DFT results

When In2CdO4 (I4/mmm) (under 4 GPa pressure) is calculated with DFT-LDA, the electronic density of states near the Fermi level (within about 0.2 eV) is 0.084 states/eV per atom.
We ran DFT (PBEsol) on an ultrathin sheet of platinum diselenide (PtSe2) (in-plane uniaxial ε = +4%, ⊥ shortest lattice translation, other dimensions kept constant) and found that its CBM depth below vacuum is 4.46 eV.
We ran DFT (PBE) on Nb2VRu5B2 (P4/mbm) and found that its largest single-site spin moment (m_max) is 0.000 μB.
We ran DFT (PBE) on face-centered cubic platinum and found that its electronic density of states near the Fermi level (within about 0.2 eV) is 1.895 states/eV per atom, its mean Fermi velocity ⟨vF⟩ is 4.094 10⁵ m/s, its isotropic shear modulus μ (Hill approximation) is 54.44 GPa, its Young's modulus (Voigt–Reuss–Hill average) is 152.2 GPa, its elastic modulus C11 is 307.2 GPa and its elastic modulus C12 is 220.4 GPa. When it is measured, the shear modulus is 61 GPa (fcc), the Young's modulus is 173 GPa (293 K, 99.9% Pt), the C11 is 346.7 GPa (fcc, 298 K) and the C12 is 251 GPa (cubic, single crystal, 298 K).
When ordered Hf1.5Ti0.5N (Amm2) is calculated with MACE-MPA-0 (machine-learned potential), the average volume per atom is 14.8 A^3/atom.
We ran DFT (PBEsol) on Ge2SiN4 (Cc) (+1.2% biaxial strain in the (001) plane) and found that its average volume per atom is 10.9 A^3/atom.
When phosphorus triiodide (PI3) (R-3) (uniaxial [1-100] strain of -1.5%) is calculated with HSE06 hybrid DFT, the calculated band gap Eg is 2.65 eV.
When rocksalt indium monotelluride (ε_biax = -0.5% in the (001) plane) is calculated with DFT (PBE) (remark: without LO-TO splitting), the maximum zone-center phonon frequency (no LO-TO splitting) is 83 cm-1.
We ran PET-OMAD-S (machine-learned potential) on Li2NbTaSe6 (R-3) and found that its average volume per atom is 20.8 A^3/atom.
When Zn2SSe (P-4m2) is calculated with PBE0@PBE, the calculated band gap Eg is 3.26 eV.
When ThZn2 (P6/mmm) is calculated with WC, the electronic density of states near the Fermi level (within about 0.2 eV) is 1.106 states/eV per atom.
We ran DFT (PBE) on Sc2Ru3Ni3C2 (P-4m2) (+2% biaxial strain in the (001) plane, other dimensions held) and found that its avg. NN distance rNN is 2.162 Å, its d_min(Ru–first shell) is 2.027 Å and its maximum distance from Ru to its first-shell neighbors is 2.076 Å.
When Cd3InAlO6 (R3m) is calculated with SevenNet-0 (machine-learned potential), the E_form is -1.38 eV atom⁻¹.
When AuGaSSe (Cm) (ε_biax = -0.5% in the (001) plane) is calculated with r2SCAN+D3(BJ), the maximum distance from Ga to its first-shell neighbors is 2.534 Å and the (001) out-of-plane strain is 0.730 %.
We ran DFT (PBEsol) on an ultrathin sheet of SnZnSSe (in-plane uniaxial ε = +2%, ⊥ shortest lattice translation, other dimensions kept constant) and found that its energy relative to the unstrained structure is 0.381 meV atom⁻¹ and its σ2D (uniaxial, tensile positive) is 0.184 N/m.
We ran r2SCAN meta-GGA on MnP-type PtGe (Pnma) and found that its average volume per atom is 16.4 A^3/atom. When it is measured, the volume is 16.14 Å³/atom (diffraction).
We ran HSE06 hybrid DFT on a sheet of Zr2Se3S and found that its CBM depth below vacuum is 5.02 eV.
When zincblende aluminum antimonide (ε_biax = +2% in the (111) plane) is calculated with DFT (PBE), the average volume per atom is 31.1 A^3/atom. As measured, unstrained AlSb (F-43m) has a volume of 28.86 Å³/atom (diffraction).
When titanium orthosilicate (TiSiO4) (Cmmm) (ε_biax = -1.5% in the (001) plane) is calculated with DFT-LDA, the lattice constant a is 6.101 Å, the b is 6.148 Å, the length of lattice vector c is 2.796 Å, the volumetric mass density is 4.432 g/cc, the avg. NN distance rNN is 1.799 Å and the d_min(Si–first shell) is 1.763 Å.
We ran DFT (PBE) on Ta5NbV2C8 (P2/m) and found that its E_form is -0.58 eV atom⁻¹.
When Li6SiCrO8 (Pm) is calculated with PET-OMAD-S (machine-learned potential), the lowest Γ-point phonon frequency excluding acoustic modes (imaginary reported as negative) is 145.5 cm-1.
We ran r2SCAN meta-GGA on manganese chromite (MnCr2O4) (F-43m) and found that its magnetization M is 0.86 μB per atom. Experimentally, MnCr2O4 (spinel, Fd-3m) has a saturation moment per atom of 0.166 μB (0 K).
We ran PET-OMat-S (machine-learned potential) on BaSr7Zn4S12 (Pm) and found that its E_form is -1.67 eV atom⁻¹.
We ran GW (G₀W₀@PBE) on tungsten disulfide (WS2) (P63/mmc) (ε = +2% along [11-20], all other strain components zero) and found that its calculated band gap Eg is 1.35 eV. Experimentally, unstrained WS2 (2H, P63/mmc) has a band gap of 1.35 eV (bulk).
We ran HSE06 hybrid DFT on ordered RuGe0.5Si0.5 (P21) (remark: doubtful: the step to a band edge, which was taken from another method's bands, may not hold here) and found that its calculated lowest direct bandgap is 0.771 eV. When RuGe0.5Si0.5 (alloy, P213) is measured, the band gap is 0.2 eV (electrical transport).
When Ti6ZnAlC2 (P4/mmm) is calculated with MACE-MPA-0 (machine-learned potential), the lowest Γ-point phonon frequency excluding acoustic modes (imaginary reported as negative) is 109.8 cm-1.
When Co3InPbS2 (R-3m) (ε_biax = -1.5% in the (0001) plane) is calculated with PET-OMat-S (machine-learned potential), the energy relative to the unstrained structure is 4.045 meV atom⁻¹ and the average in-plane normal stress (+ tensile, − compressive) is -2.752 GPa.
When Cd2HfSnO6 (C2/m) is calculated with r2SCAN meta-GGA, the average distance from the Cd site to its 5 nearest neighbors is 2.329 Å.
We ran DFT (PBE) on GeMn2O4 (Fd-3m) (remark: not the ground state) and found that its E_form is -1.44 eV atom⁻¹.
We ran DFT-LDA on Ti2MoW3Al10 (P4mm) and found that its calculated band gap Eg is 0.00 eV.
We ran DFT (PBEsol) on HfWCSi (R3m) (-2% biaxial strain in the (0001) plane) and found that its (0001) out-of-plane strain is 2.543 %.
When ordered MnTe0.5Se0.5 (R-3m) is calculated with DFT (PBEsol), the volumetric mass density is 6.446 g/cc, the avg. NN distance rNN is 2.684 Å, the lattice constant a is 3.858 Å, the length of lattice vector c is 18.97 Å and the average distance from the Te site to its 6 nearest neighbors is 2.838 Å.